{"formula": "tetragonal Ti3Au2Ga", "sg": "P4/mmm", "case": "using the Ti3Pt2Ga cell parameters", "xc": "LDA", "density of states within about 0.2 eV of the Fermi energy [states/eV per atom]": 0.973}
{"formula": "tetragonal ordered Mg0.25Cd0.25Zn0.5S", "sg": "I-42m", "case": "[110] axis strained uniaxially by +1.5%", "xc": "r²SCAN", "average strain perpendicular to the loading direction [%]": -0.468}
{"formula": "γ-TeO2", "case": "[100] axis strained uniaxially by -3.6%", "experiment": "unstrained TeO2 (alpha-TeO2 (paratellurite), P41212): smallest direct gap = 3.79 eV (powder, diffuse reflectance spectroscopy)", "xc": "HSE06", "computed minimum vertical band gap [eV]": 4.463}
{"formula": "trigonal RbScGeCl6", "sg": "P312", "case": "(10-10) plane strained biaxially by -0.75%", "xc": "DSH", "computed band gap [eV]": 6.32}
{"formula": "tetragonal Na2HgTe2", "sg": "I4/mmm", "xc": "r²SCAN", "formation energy from the elements [eV per atom]": -0.71}
{"formula": "NiAs-type MgSe", "case": "(0001) plane strained biaxially by -1.5%", "xc": "r²SCAN+D3(BJ)", "atomic volume [A^3/atom]": 19.6}
{"formula": "CdB2SiO6", "sg": "R-3", "xc": "SevenNet-0 (machine-learned potential)", "shear modulus (VRH average) [GPa]": 67.95, "VRH Young's modulus [GPa]": 175.6, "C11 [GPa]": 349.7, "C12 [GPa]": 112.2, "C13 [GPa]": 73.45, "C33 [GPa]": 159.4}
{"formula": "KMgBiCl6", "sg": "P312", "xc": "PBEsol", "shear modulus (VRH average) [GPa]": 6.48, "VRH Young's modulus [GPa]": 17.05, "C11 [GPa]": 34.24, "C12 [GPa]": 18.90, "C13 [GPa]": 10.40}